Calculated properties

| crystal | space group | system | method | result | experiment |
|---|---|---|---|---|---|
| sulvanite-type copper tantalum telluride | - | - | r2SCAN+rVV10 | formation enthalpy -0.29 eV per atom | - |
| monoclinic KBiO2 | C2/c | - | HSE | computed smallest direct gap 2.87 eV; volumetric mass density 5.90 g/cm3; formation energy ΔEcp relative to the most competing phases -37 meV atom⁻¹ | - |
| SrBi3O4Br3 | I4mm | - | HSE | computed smallest direct gap 1.86 eV | - |
| tetragonal NaDyPb2 | P4/mmm | - | PBEsol, at 300 K with vibrations | atomic volume at 300 K with phonon contributions (PBEsol) 28.19 Å³ per atom | - |
| ScZrTi2Ni2 | Pmc21 | - | r²SCAN | computed band gap 0.00 eV | - |
| Zn3SeS2 | Imm2 | - | r²SCAN | highest hole effective mass in any crystal direction 3.439 mₑ; VB1–VB2 splitting at the VBM 0.09 eV | - |
| pyrochlore yttrium dititanate | - | - | PBE0 | net spin moment 0.00 μB per atom | - |
| orthorhombic Cd(NH3)2Br2 | Cmm2 | - | r2SCAN+rVV10 | net spin moment 0.00 μB per atom | - |
| In4SiF8 | P-1 | - | r²SCAN | volumetric mass density 4.84 g/cm3; formation energy ΔEcp relative to the most competing phases 15 meV atom⁻¹; cohesive energy (E_coh) 4.11 eV per atom | - |
| monoclinic CsRbS8 | C2 | - | DFT-LDA | 58.4 nm reflectivity calculated with time-dependent DFT 4.8 %; 30.4 nm reflectivity calculated with time-dependent DFT 0.18 %; inverse absorption coefficient α⁻¹ at 58.4 nm from time-dependent density functional theory 17.2 nm; inverse absorption coefficient α⁻¹ at 30.4 nm from time-dependent density functional theory 172.4 nm; attenuation length at λ = 30.4 nm normalized to its value at λ = 58.4 nm 10.0 | - |
| cubic Li2PtSn | F-43m | wavelength: 633, thickness: 10 | GGA-PBE | C*ab 42; solar absorptance αs (flat surface) 27 %; visible light transmittance of a film 10 nm thick 68 %; energy width of the hyperbolic regime 0.00 eV; 633 nm reflectivity contrast between light polarizations 0 points; spectrally averaged (400–700 nm) volume-normalised absorption of a small nanosphere in water 42.6 μm² per μm³ | - |
| orthorhombic NaLi4I5 | Cmc21 | - | r2SCAN, of the electrons alone, at long wavelengths | linear birefringence 0.016; refractive index 1.721 | - |
| tetragonal PbBi2Ta2O9 | I4/mmm | - | r2SCAN, averaged at 300 K | average effective mass of holes 0.88 mₑ | - |
| orthorhombic Ba2ZnSb2 | Ibam | - | r2SCAN+rVV10 | mean atomic volume 35.5 Å³ per atom | volume 35.37 Å³/atom (200 K, diffraction) |
| tetragonal Ba2AsCl | I41/amd | - | G0W0 from r2SCAN (with r2SCAN's spin-orbit coupling added) | minimum vertical band gap from one-shot GW with spin-orbit coupling 1.53 eV; computed G0W0+SOC direct–fundamental gap difference 0.04 eV | - |
| Ni3Sn-type lanthanum trialuminide | - | - | GGA-PBEsol | λ⟨ω²⟩ 177 meV²; logarithmic average phonon frequency ω_log 21.0 meV | - |
| rhombohedral Ra2AcTaO6 | R3 | - | a calculation of effective masses (r2SCAN on HSE06's structure, without spin-orbit coupling) | effective hole mass mh* along the direction of smallest mass 3.14 mₑ; highest hole effective mass in any crystal direction 7.09 mₑ; VB1–VB2 splitting at the VBM 0.12 eV; minimum interband spacing to the next-higher band over near-edge electron states 0.88 eV; minimum energy spacing between the highest and second-highest valence bands near the band edge 0.04 eV | - |
| cubic ErTl3 | Pm-3m | - | r²SCAN | mean atomic volume 26.0 Å³ per atom | volume 25.32 Å³/atom (diffraction) |
| monoclinic RbTl2BSe3 | P21/c | - | r2SCAN+rVV10 | orientation-averaged dn/dp 95.04 10⁻³ per GPa; maximum stress-optic constant C 64.67 per TPa; maximum acousto-optic figure of merit M2 for longitudinal waves 436.6 10⁻¹⁵ s³/kg; highest value of the Brillouin figure n⁷p²/(ρv) 3890.1 10⁻⁹ m² s/kg | - |
| orthorhombic NbSbO4 | Pnna | - | r2SCAN with independent particles and HSE06's gap, at long wavelengths | independent-particle birefringence Δn in the long-wavelength limit 0.064; n(0) (IPA) 2.29 | NbSbO4 (stibiocolumbite, Pna21): refractive index 2.419 (single crystal, at 589 nm, middle principal value) |
| hexagonal Ca2MgCd3 | P63/mmc | - | phonons alone in r2SCAN, at 300 K | r2SCAN electron mean free path at 300 K 11.3 nm | - |
| YAuPb | F-43m | - | r²SCAN | computed band gap 0.00 eV | - |
| orthorhombic Cs2CdZrSe4 | Fddd | - | r²SCAN | formation enthalpy -1.31 eV per atom | - |
| CaNiPN | P4/nmm | - | r²SCAN | room-temperature resistivity 29.4 micro-ohm cm | - |
| monoclinic CsKLa2O4 | Pm | - | DD-r2SCANH with spin-orbit coupling | computed band gap 6.00 eV | - |
| monoclinic BiScO4 | P2/c | - | r²SCAN | mean atomic volume 12.6 Å³ per atom | - |
| monoclinic LiZnAuBr4 | Pc | - | r2SCAN+rVV10 | mean atomic volume 28.4 Å³ per atom | - |
| orthorhombic Co2Se2ICl | Pmm2 | - | r2SCAN+rVV10 | solar absorptance αs (flat surface) 60 %; plasmonic quality factor −ε1/ε2 at 1064 nm 0.00; R(1064 nm) 42 %; visible light transmittance of a film 10 nm thick 38 %; 1064 nm reflectivity contrast between light polarizations 33 points | - |
| orthorhombic Ca2Si | Pnma | - | r2SCAN+rVV10 | mean atomic volume 27.2 Å³ per atom | - |
| rhombohedral Sn2SeS3 | R-3m | temperature: 300 | Boltzmann equation in r2SCAN+rVV10 | lattice thermal conductivity (κxx + κyy + κzz)/3 at 300 K (r2SCAN, BTE) 7.93 W/(m·K); r2SCAN Boltzmann-equation mean phonon linewidth relative to frequency at 300 K 1.9 %; proportion of κL due to wave-like phonon tunnelling at 300 K (Boltzmann equation, r2SCAN) 3 % | - |
| rhombohedral barium hexafluoroplatinate (BaPtF6) | R-3 | temperature: 300 | r²SCAN | max. principal κL (300 K, BTE, r2SCAN) 3.81 W/(m·K); lattice thermal conductivity along the least conductive direction at 300 K (r2SCAN) 2.08 W/(m·K); κph anisotropy (most conductive over least conductive direction) at T = 300 K in r2SCAN 1.8; isotropic average of the lattice thermal conductivity tensor at 300 K without isotopic disorder (phonon Boltzmann equation, r2SCAN meta-GGA) 2.66 W/(m·K); r2SCAN average phonon linewidth-to-frequency ratio at 300 K 2.8 %; proportion of κL due to wave-like phonon tunnelling at 300 K (Boltzmann equation, r2SCAN) 6 % | - |
| orthorhombic LiCa2NiN2 | Pmmm | - | r2SCAN+rVV10 | net spin moment 0.00 μB per atom | - |